Formula & Space group & Case & Functional & Remark & Result & experimental value \\
\hline
CoRuY$_2$ & Fm$\bar{3}$m, cubic & - & PBEsol & - & bulk modulus 114 GPa & - \\
CaIrO3-type MgSiO$_3$ & - & platinum atom occupying a silicon lattice site (Pt$_{Si}$), 1 of 6 replaced & HSE06 & - & a 2.741 Å; unit-cell edge length b 9.159 Å; cell parameter along the c axis 6.739 Å; doped-site bond distance d$_{avg}$, averaged over the 6 nearest neighbours 1.980 Å; relative variation of the volume per atom 4.686 % & - \\
beta-B2O3 & Cmc21 & - & PBEsol & - & mean atomic volume 7 Å^3/atom & B2O3 (P3121): volume 9.05 Å³/atom (diffraction) \\
Ni2AgIn & P-6m2 & Zn substituting for In (9-fold site), 1 in 9 & optB88-vdW & - & electronic DOS in a window of about ±0.4 eV centered on the Fermi energy 0.949 states/eV per atom & - \\
SnGe2Si4 & P1 & - & GFN1-xTB (tight binding) & - & electronic DOS in a window of about ±0.4 eV centered on the Fermi energy 0.113 states/eV per atom & - \\
HgCd$_5$Se$_3$Te$_3$ & P3m1, trigonal & neutral selenium vacancy (V$_{Se}$) (site 2 of 3), 36-atom host supercell & HSE06 & - & mean radial displacement of the defect's first coordination shell (positive outward) -0.312 Å; maximum host-atom displacement 0.977 Å & - \\
Yb$_2$H$_2$BrCl & P4mm, tetragonal & - & PBEsol & - & elastic-constant Debye temperature T$_D$ 232.4 K & - \\
MoScB$_2$ & Amm2, orthorhombic & neutral molybdenum vacancy (V$_{Mo}$), 28-atom cell, chemical potentials of the pure elements & r2SCAN+SOC & - & formation energy 4.1 eV & - \\
PbO2 & Pnma & Hf substituting for Pb, 1 in 8 & LDA & doubtful: the average over energy may be far from the value at the Fermi level itself, and can even change the other way & electronic DOS in a window of about ±0.4 eV centered on the Fermi energy 0.410 states/eV per atom & - \\
Zr2PbC & P63/mmc & neutral Pb vacancy, 32-atom cell & LDA & - & electronic DOS in a window of about ±0.4 eV centered on the Fermi energy 0.467 states/eV per atom & - \\
Mo$_8$W$_2$Nb(110) surface & C2/m, monoclinic & 8.3-Å-thick slab & r²SCAN & - & WF 4.1 eV & - \\
AuCu2Zn & P4/mmm & Li substituting for Zn, 1 in 8 & HSE06 & doubtful: it includes the strain energy of another functional's geometry & energy of substitution -0.3 eV & - \\
Mo$_5$NbTaP$_7$ & P3m1, trigonal & neutral hydrogen at an interstitial site (H$_{i}$), 42-atom cell, chemical potentials of the pure elements & PBEsol & - & formation energy -0.1 eV & - \\
α-MoNiO$_4$ & C2/m, monoclinic & platinum atom occupying a molybdenum lattice site (Pt$_{Mo}$) (site 1 of 2), 1 of 4 replaced & PBE0-1/3 & doubtful & computed maximum bandgap in the neighbourhood of the Fermi energy 1.837 eV; computed highest occupied to lowest unoccupied eigenvalue gap 1.837 eV & undoped MoNiO4 (monoclinic alpha-MoNiO4, C2/m): band gap 2.35 eV (powder, UV-Vis absorption) \\
PtAl4Ge & P4/mmm & (101) surface, 10.3 Å film & r²SCAN & - & average distance from each atom to its closest neighbor 2.504 Å; slab thickness d between the centres of the outermost atoms 8.302 Å; shortest interatomic distance d$_{min}$ 2.420 Å & - \\
TaTiO$_4$ & Cmm2, orthorhombic & - & HSE06 & - & electronic DOS in a window of about ±0.4 eV centered on the Fermi energy 0.006 states/eV per atom; largest local magnetic moment (spin contribution) 0.730 μB & - \\
CdS & Cm, monoclinic & indium atom occupying a cadmium lattice site (In$_{Cd}$) (site 6 of 6), 1 of 18 replaced & HSE06 & doubtful: the k-mesh, or the interpolation on it, may be too coarse & computed maximum bandgap in the neighbourhood of the Fermi energy 1.589 eV & undoped CdS (P63mc): band gap 2.42 eV (bulk) \\
MgTl₂SiTe₂Se₂ & #5 & - & LDA & - & mean atomic volume 27 Å^3/atom & - \\
PdSeO$_3$ & - & neutral selenium vacancy (V$_{Se}$) in a sheet, 40-atom host supercell & AM05 & doubtful & ionisation energy 5.2 eV & - \\
2H-NiBaO₃(11-20) & P6₃/mmc & thickness t = 11.2 Å & vdW-DF2 & doubtful: it includes the strain energy of another functional's geometry & γ$_{surf}$ 1.1 J/m^2 & - \\
TiZr$_2$CN$_2$ & P3m1, trigonal & tin atom occupying a zirconium lattice site (Sn$_{Zr}$) (next to 3 C and 3 N), 1 of 8 replaced & PBEsol & - & electronic DOS in a window of about ±0.4 eV centered on the Fermi energy 0.327 states/eV per atom & - \\
Sc$_5$SeS$_5$(010) surface & P$\bar{1}$, triclinic & 10.9-Å-thick slab & HSE06 & doubtful & WF 3.3 eV & - \\
Cu$_3$AuPd(001) surface & C2/c, monoclinic & 8.7-Å-thick slab & r²SCAN & - & average distance from each atom to its closest neighbor 2.581 Å; slab thickness d between the centres of the outermost atoms 6.671 Å; shortest interatomic distance d$_{min}$ 2.522 Å & - \\
Ga$_5$Fe$_2$Ba & C2/m, monoclinic & - & r²SCAN & - & magnetization M 0.5 μ_B/atom & - \\
Rh$_6$CaBaGe$_4$ & P6/mmm, hexagonal & - & PET-OMAD-S (machine-learned potential) & - & mean atomic volume 17 Å^3/atom & - \\
NiRbCsCl$_5$ & Imm2, orthorhombic & - & PBEsol+SOC & - & largest local magnetic moment (spin contribution) 0.651 μB; maximum absolute site-resolved orbital moment m$_{orb}$ 0.018 μB & - \\
YGaF6 & Fm-3m & neutral Ga vacancy, 32-atom cell, from the pure elements & HSE06 & doubtful: it includes the strain energy of another functional's geometry & formation energy 18.2 eV & - \\
Ge$_3$Si & Pmm2, orthorhombic & - & HSE06 & - & a 3.959 Å; unit-cell edge length b 6.527 Å; cell parameter along the c axis 6.852 Å; density 4.614 g/cm3; average distance from each atom to its closest neighbor 2.408 Å; d$_{min}$ (non-H atoms only) 2.376 Å & - \\
RuNbP(010) surface & Pnma, orthorhombic & 5.6-Å-thick slab & WC & - & electronic DOS in a window of about ±0.2 eV centered on the Fermi energy 0.682 states/eV per atom & - \\
MnAuCs$_2$Br$_6$(100) surface & I4/mmm, tetragonal & 15.4-Å-thick slab & r²SCAN & - & computed bandgap 0.8 eV & - \\
Al$_5$InSb$_6$ & Pm, monoclinic & - & r²SCAN & - & computed bandgap 1.3 eV & - \\
BiSF & Pnma, orthorhombic & - & SCAN0 & - & computed maximum bandgap in the neighbourhood of the Fermi energy 3.519 eV; computed highest occupied to lowest unoccupied eigenvalue gap 3.519 eV & - \\